TiPtTe4 (P2/m) | r2SCAN meta-GGA | magnetic moment per atom: 0.0 μB per atom
CrVO₄ (chromium vanadium oxide) (P4̄2₁m, No. 113), under biaxial strain of +2.4% in the (100) plane | DFT (PBE) | magnetic moment per atom: 0.5 μB per atom
Sn₂SbVO₆ (Pmm2, No. 25) | HSE06 hybrid DFT | magnetic moment per atom: 0.1 μB per atom
CrN (chromium nitride) (Fm3̄m, No. 225), fixed NbN cell | r2SCAN meta-GGA | magnetic moment per atom: 1.5 μB per atom
Sr2RuTaO6 (P4/mmm) | DFT (PBE) | magnetic moment per atom: 0.1 μB per atom
Y-Cr-Fe compound YCr₅Fe₇ (Imm2, No. 44), under biaxial strain of +2% in the (001) plane | DFT (PBE) (remark: doubtful) | magnetic moment per atom: 0.6 μB per atom
RuIr₂NbO₈ (ruthenium iridium niobium oxide) (Cmm2, No. 35) | r2SCAN meta-GGA | magnetic moment per atom: 0.1 μB per atom
Pt-Ni compound PtNi₅ (P2/m, No. 10), [010] axis strained uniaxially by +1.5% | DFT (PBE) | magnetic moment per atom: 0.6 μB per atom
CuAl2-type CrSb2 (I4/mcm), spins ferromagnetic | MS2 | magnetic moment per atom: 0.8 μB per atom; vs lab value: CrSb2 (I4/mcm): saturation moment per atom 0.4 μB (saturation moment)
Co-Al compound CoAl (R3̄m, No. 166), spin-polarized, FM | DFT (PBE) | magnetic moment per atom: 0.3 μB per atom
Fe-Pt-Sn compound Fe₉PtSn₂ (Cmmm, No. 65) | DFT (PBE) | magnetic moment per atom: 1.8 μB per atom
Fe-Co-Pt-Cu compound Fe₂CoPt₂Cu₃ (Pmm2, No. 25) | PW91 | magnetic moment per atom: 1.0 μB per atom
CsVF₆ (cesium vanadium fluoride) (P4₂/mcm, No. 132) | PBE+U | magnetic moment per atom: 0.0 μB per atom
rhombohedral LaFeO3 (R-3c), spins alternating (0001) planes | optB86b-vdW | magnetic moment per atom: 0.0 μB per atom; vs lab value: LaFeO3 (orthorhombic perovskite, Pnma): saturation moment per atom 0.0088 μB (single crystal, in a saturating field, weak ferromagnetic moment of canted antiferromagnet)
Ru-Co compound Ru₅Co (P3̄m1, No. 164) | r2SCAN meta-GGA | magnetic moment per atom: 0.3 μB per atom
Co (Fd3̄m, No. 227) | r2SCAN meta-GGA (remark: doubtful) | magnetic moment per atom: 1.8 μB per atom; vs lab value: Co (close-packed): saturation moment per atom 1.7 μB
La-Sc-Fe compound LaScFe₄ (F4̄3m, No. 216), under uniaxial strain of +3% in the [001] direction, other dimensions fixed | DFT (PBEsol) | magnetic moment per atom: 1.2 μB per atom
ilmenite-type MnSnO3 (R-3), +2.25% shear strain between [11-20] and [0001] | WC (remark: not the ground state) | magnetic moment per atom: 1.0 μB per atom
MnCrP₂S₆ (C2, No. 5) | HSE06 hybrid DFT | magnetic moment per atom: 0.8 μB per atom
RuPdGe (P4/nmm), +3% biaxial strain in the (001) plane | DFT (PBEsol) | magnetic moment per atom: 0.0 μB per atom
SnReSe4 (P-3m1) | DFT-LDA | magnetic moment per atom: 0.1 μB per atom
MnZrO₃ (manganese zirconium oxide) (R3̄, No. 148) | DFT (PBEsol) | magnetic moment per atom: 0.0 μB per atom
Mn₅FeGa₂O₁₂ (manganese iron gallium oxide) (Cm, No. 8) | PBE+U | magnetic moment per atom: 1.1 μB per atom
Mn₆WO₁₂ (manganese tungsten oxide) (R3̄, No. 148) | r2SCAN meta-GGA | magnetic moment per atom: 1.3 μB per atom
Ni-In compound Ni₂In (P6₃/mmc, No. 194), fixed Cu₂In cell | vdW-DF | magnetic moment per atom: 0.0 μB per atom
VReSe₄ (vanadium rhenium selenide) (P6̄m2, No. 187) | DFT (PBE) | magnetic moment per atom: 0.1 μB per atom
K₆TiMnO₇ (potassium titanium manganese oxide) (Pc, No. 7) | r2SCAN meta-GGA | magnetic moment per atom: 0.2 μB per atom
MoVSeTe₃, sheet | DFT (PBEsol) | magnetic moment per atom: 0.1 μB per atom
Co-Pt-Ni compound Co₆PtNi (P6̄m2, No. 187), [112̄0] axis strained uniaxially by +1% | DFT (PBEsol) | magnetic moment per atom: 1.4 μB per atom
Er-Y-Hg-Cd compound ErYHgCd (F4̄3m, No. 216) | DFT (PBEsol) | magnetic moment per atom: 0.6 μB per atom
Mn₃SnC (manganese tin carbide) (Pm3̄m, No. 221), under biaxial strain of -2.4% in the (111) plane | DFT (PBEsol) | magnetic moment per atom: 0.6 μB per atom; vs lab value: unstrained Mn3SnC (perovskite, Pm-3m): saturation moment per atom 0.42 μB (ferromagnetic, per Mn atom)
Ag₄FeNi₃O₈ (silver iron nickel oxide) (C2/m, No. 12) | PBE+U | magnetic moment per atom: 0.2 μB per atom